First-principles data

At the DFT (PBE) level, HgFe$_3$C (space group Pm$\bar{3}$m) shows a density of states within about 0.2 eV of the Fermi energy of 1.195 states/eV per atom, a spin polarisation near the Fermi level of -58.70 %, a G$_H$ of 52.31 GPa, a Young's modulus E in the Hill approximation of 141.7 GPa, a C$_{11}$ of 244.2 GPa and a C$_{12}$ of 120.5 GPa.
According to PBE+D3(BJ), Sn2NbSe3Te3 (space group P3m1) (on the lattice of Sn2VSe3Te3) has a density of states within about 0.2 eV of the Fermi energy of 0.581 states/eV per atom.
According to DFT (PBE), TaTi2C3 (space group Immm) (+4.5% shear strain between [001] and [100]) has a density of states within about 0.2 eV of the Fermi energy of 0.275 states/eV per atom, an E(ε) − E(0) of 15.22 meV atom⁻¹ and a shear component of the stress tensor of 10.35 GPa.
According to AM05, AlB2-type HfB2 (space group P6/mmm) (at 16 GPa) has a density of states within about 0.2 eV of the Fermi energy of 0.094 states/eV per atom, an isotropically averaged Drude plasma energy of 4.919 eV, an ab-plane unscreened plasma frequency of 5.017 eV, an unscreened plasma frequency along c of 4.718 eV, a (ρλ)_avg over directions of 20.88 10⁻¹⁶ Ω m² and a ρ$_{0λ}$ within the basal plane of 20.06 10⁻¹⁶ Ω m².
According to vdW-DF-cx, 1T-platinum(IV) selenide (space group P$\bar{3}$m1) has a density of states within about 0.2 eV of the Fermi energy of 0.254 states/eV per atom.
According to DFT (PBEsol), GeZn$_2$PSb (space group P4mm) (pressurized to 6 GPa) has a density of states within about 0.2 eV of the Fermi energy of 0.353 states/eV per atom.
According to DFT-LDA, ordered TiS$_{1.5}$Te$_{0.5}$ (space group P3m1) (+1% equibiaxial strain in (0001)) has a density of states within about 0.2 eV of the Fermi energy of 0.660 states/eV per atom.
At the PBE+D3(BJ) level, GaIn$_2$Se$_4$ (space group P3m1) shows a density of states within about 0.2 eV of the Fermi energy of 0.447 states/eV per atom.
At the r2SCAN meta-GGA level, InZr$_2$C MAX phase (space group P6$_3$/mmc) (uniaxial strain ∥ [0001]: -3%) shows a density of states within about 0.2 eV of the Fermi energy of 0.280 states/eV per atom.
According to DFT (PBEsol), NbMo3 (space group Cmmm) (-1% uniaxial strain along [010]) has a density of states within about 0.2 eV of the Fermi energy of 0.511 states/eV per atom, a ⟨v$_F$⟩ of 7.159 10⁵ m/s, an E(ε) − E(0) of 1.451 meV atom⁻¹ and a uniaxial stress σ (positive in tension) of -2.917 GPa.
At the DFT (PBE) level, CuTi (space group R$\bar{3}$m) shows a density of states within about 0.2 eV of the Fermi energy of 1.236 states/eV per atom and a ⟨v$_F$⟩ of 3.215 10⁵ m/s.
According to DFT-LDA, L12 PtFe3 (space group Pm-3m) has a density of states within about 0.2 eV of the Fermi energy of 1.272 states/eV per atom, a spin polarisation near the Fermi level of -35.63 % and a largest single-site spin moment (m$_{max}$) of 2.604 Bohr magnetons. Measurements on it find an ordered moment of 2.7 μB (for Fe).
At the rev-vdW-DF2 level, platinum monogermanide (space group R$\bar{3}$m) shows a density of states within about 0.2 eV of the Fermi energy of 0.495 states/eV per atom and a ⟨v$_F$⟩ of 2.928 10⁵ m/s.
According to DFT (PBEsol), CsCl-type ruthenium monosilicide (+1% equibiaxial strain in (001)) has a density of states within about 0.2 eV of the Fermi energy of 0.121 states/eV per atom, an E(ε) − E(0) of 4.109 meV atom⁻¹ and a ⟨σ$_∥$⟩ (tension positive) of 5.668 GPa.
According to r2SCAN meta-GGA, Al$_3$IrW (space group I4mm) has a density of states within about 0.2 eV of the Fermi energy of 0.635 states/eV per atom.
According to DFT-LDA, 3R-tantalum disulphide (input structure: variant 1 in space group R3m) has a density of states within about 0.2 eV of the Fermi energy of 0.744 states/eV per atom and a ⟨v$_F$⟩ of 2.774 10⁵ m/s.